- NbNi3 in Pmmn, neutral Ni vacancy (site 2 of 2), 32-atom cell: DFT (PBEsol) density of states within about 0.4 eV of the Fermi level 0.688 states/eV per atom
- Ca₂Pt₃O₈ in R-3m, #166: DFT-LDA shear modulus (Hill average) 44.93 GPa, Young's modulus (Hill average) 121.9 GPa, elastic constant C11 256.2 GPa, elastic constant C12 129.3 GPa, elastic constant C13 94.28 GPa, elastic constant C33 166.8 GPa
- Ag₄HfS₄ in I-42m, #121, Se_S defect, 1/16 substitution: DFT (PBE) lattice constant a 6.129 Å, lattice constant c 11.42 Å, mean distance from the doped site to its 5 nearest neighbours 2.668 Å, change in volume per atom 0.796 %
- (10-10)-oriented wurtzite SiC surface, film thickness: 10.7 Å, termination: H: PBE+D3 electron affinity 2.1 eV
- rock-salt CrN in Fm-3m, (110) surface, 8.6 Å film: DFT (PBEsol) (remark: not the ground state; doubtful: the cells may be in different spin or electronic states, so their differences needn't come from the stated change) magnetic moment 0.2 μB per atom
- orthorhombic CaH₂, La_Ca defect, 1/8 substitution: revTPSS (remark: doubtful: it includes the strain energy of another functional's geometry) substitution energy 1.1 eV
- wolframite-type ZnWO₄: DFT (PBEsol) (remark: doubtful: it includes the strain energy of another functional's geometry) formation energy -2.0 eV per atom; vs experiment: formation enthalpy -1231 kJ/mol (298 K, Kubaschewski's thermochemical tables)
- (11-20)-oriented CoZn surface in P-6m2, #187, 3.8 Å thin film: PET-OMat-S (machine-learned potential) surface energy 1.5 J/m²
- α-WC, Cᵢ⁰ defect, (0001)-oriented, in-plane biaxial strain of +0.5%, supercell size 36 atoms: DFT (PBE) largest shift of a host atom 0.665 Å
- NiSi₂ in Fm-3m, #225, Cᵢ⁰ defect, 24-atom simulation cell, Ni-rich chemical potentials: MACE-MPA-0 (machine-learned potential) formation energy 2.9 eV
- ZnSb₂O₆ in P4₂/mnm, #136: DFT (PBEsol) volume 11 Å³ per atom; vs experiment: volume 11.19 Å³/atom (diffraction)
- L12 CoPd₃: PET-OMat-S (machine-learned potential) formation energy 0.0 eV per atom
- NiCo₂S₄ in I4₁/amd, #141: DFT (PBE) lattice constant a 6.606 Å, lattice constant c 9.342 Å
- AlPO₄ in I-4, #82, Cuᵢ⁰ defect, referenced to the elemental phases, 48 atoms per supercell, biaxial ε∥ = -1.5% in (001): r2SCAN meta-GGA (remark: doubtful: it includes the strain energy of another functional's geometry) formation energy 4.1 eV
- (11-20)-oriented CuPt-ordered GaAlAs₂ surface, 14.0 Å thin film: HSE06@PBE calculated smallest direct gap 1.801 eV
- Ge3Si3N8 in P-6, neutral Ge interstitial, 28-atom cell, from the pure elements: rVV10 (remark: doubtful: it includes the strain energy of another functional's geometry) formation energy 5.1 eV
- HfTi2N3 in I4/mmm: r2SCAN meta-GGA density of states within about 0.4 eV of the Fermi level 0.377 states/eV per atom
- BeFeNiSi, (110) thin film, around 8 angstroms thick, outermost beryllium swapped out for gallium: DFT (PBE) (remark: doubtful) largest spin moment on one atom 0.441 μB
- Zn₂Sc₃GaO₈ in R-3m, #166: HSEsol (remark: doubtful: it includes the strain energy of another functional's geometry) energy of mixing from ZnGa2O4 and ZnSc2O4 in the Fd-3m structure 23.87 meV/atom
- rhombohedral AlF₃, Ga_Al defect, 1/8 substitution: HSE06@PBE calculated widest gap near the Fermi level 9.640 eV, calculated gap between filled and empty levels 9.640 eV; vs experiment: undoped AlF3 (R-3c): band gap 11.0 eV (approximate value)
- WSeTe in P-6m2, #187, Se_Te⁰ defect, 24-atom supercell: HSE06@PBE calculated widest gap near the Fermi level 1.042 eV, calculated gap between filled and empty levels 1.042 eV
- InN in F-43m, #216: PET-MAD-S 1.6 (machine-learned potential) shear modulus (Hill average) 52.99 GPa, Young's modulus (Hill average) 141.0 GPa, elastic constant C11 174.2 GPa, elastic constant C12 120.6 GPa, elastic constant C44 83.40 GPa, Poisson's ratio (Hill average) 0.330
- (11-20)-oriented Ga₂NAs surface in R3m, #160, 5.4 Å thin film: DFT (PBEsol) work function 4.4 eV
- TaNbC2 in C2/m: PET-OMat-S (machine-learned potential) shear modulus (Hill average) 168.9 GPa, Young's modulus (Hill average) 426.8 GPa